Computed values

| crystal | symmetry | lab value | method | remark | ω$_{max}$(Γ) [cm^-1] |
|---|---|---|---|---|---|
| Mg$_{3}$MoO$_{6}$ | R$\bar{3}$, no. 148 | - | DFT-r2SCAN | without LO-TO splitting | 829 |
| TmBi$_{2}$O$_{4}$I | P4/mmm, no. 123 | - | DFT-r2SCAN | without LO-TO splitting | 547 |
| ordered Mg$_{0.25}$Zn$_{0.75}$S | P$\bar{4}$3m, no. 215 | - | DFT-r2SCAN | without LO-TO splitting | 365 |
| TbWO4Br | P-1 | - | DFT-r2SCAN | without LO-TO splitting | 994 |
| Sb$_{3}$AsS$_{6}$ | Pmc2$_{1}$, no. 26 | - | r2SCAN+rVV10 | without LO-TO splitting | 368 |
| layered Li$_{2}$MnO$_{3}$ | C2/m, no. 12 | highest zone-centre phonon 603 cm⁻¹ (monoclinic layered, powder, 300 K, micro-Raman) | r2SCAN+U | without LO-TO splitting | 647 |
| AgIn$_{5}$Se$_{8}$ | P$\bar{4}$2m, no. 111 | - | r2SCAN+rVV10 | without LO-TO splitting | 235 |
| Sr3Al2P4 | Pnnm | - | r2SCAN+rVV10 | without LO-TO splitting | 439 |
| Mg$_{3}$P$_{2}$ | P4$_{2}$/nmc, no. 137 | - | DFT-r2SCAN | without LO-TO splitting | 406 |
| IrTe6I3 | R-3c | - | r2SCAN+rVV10 | without LO-TO splitting | 174 |
| lanarkite-type Pb$_{2}$O(SeO$_{4}$) | - | - | DFT-r2SCAN | without LO-TO splitting | 844 |
| Sn3IrS8 | C2/m | - | r2SCAN+rVV10 | without LO-TO splitting | 352 |
| Sc$_{3}$O$_{2}$F$_{5}$ | Pnma, no. 62 | - | DFT-r2SCAN | without LO-TO splitting | 665 |
| Rb$_{4}$PbBr$_{6}$ | R$\bar{3}$c, no. 167 | - | r2SCAN+rVV10 | without LO-TO splitting | 134 |
| KZn(HPO4)(H2PO4)·H2O | P-1 | - | DFT-r2SCAN | without LO-TO splitting | 3579 |
| Hg(AsF6)Br | P1 | - | r2SCAN+rVV10 | without LO-TO splitting | 720 |
| NiSeO$_{4}$ | Cmcm, no. 63 | - | r2SCAN+U | without LO-TO splitting | 939 |
| NbO(PO4) | Pna21 | - | DFT-r2SCAN | without LO-TO splitting | 1219 |
| α-Hg$_{3}$S$_{2}$Cl$_{2}$ | I2$_{1}$3, no. 199 | - | r2SCAN+rVV10 | without LO-TO splitting | 312 |
| Ca$_{5}$P$_{3}$H | P6$_{3}$/mcm, no. 193 | - | DFT-r2SCAN | without LO-TO splitting | 704 |
| Sc$_{2}$CF$_{2}$ | R$\bar{3}$m, no. 166 | - | r2SCAN+rVV10 | without LO-TO splitting | 684 |
| Dy3GaO6 | Cmc21 | - | DFT-r2SCAN | without LO-TO splitting | 677 |
| SrGe$_{4}$O$_{9}$ | P321, no. 150 | - | DFT-r2SCAN | without LO-TO splitting | 919 |
| Gd$_{4}$Si$_{3}$S$_{12}$ | R3c, no. 161 | - | DFT-r2SCAN | without LO-TO splitting | 565 |